ordered Si₀.₅Sn₀.₅ (space group Fm-3m); DFT (LDA); volume 21.6 Å³ per atom
ordered MgSn₀.₅Ge₀.₅O₃ (space group R3); DFT-PBE; volume 10.7 Å³ per atom
rock-salt KH; DFT (LDA); volume 20.5 Å³ per atom; vs experiment: volume = 23.15 Å³/atom (diffraction)
ordered Ge₀.₅Si₀.₅O₂ (space group C2), uniaxial strain ∥ [001]: +3%; rigid-ion Morse (force field); volume 19.3 Å³ per atom
Ti₂CoAl₃ (space group P4mm); WC; volume 14.6 Å³ per atom
LaCuOS (space group P4/nmm); MACE-MPA-0 (machine-learned potential); volume 17.1 Å³ per atom; vs experiment: volume = 17.00 Å³/atom (diffraction)
ordered InGa₀.₅Al₀.₅O₃ (space group R3), at a pressure of 10 GPa; DFT-PBE; volume 10.4 Å³ per atom
ordered Na₀.₅Li₀.₅Ta₀.₅Nb₀.₅Se₃ (space group R3); DFT-PBE; volume 23.8 Å³ per atom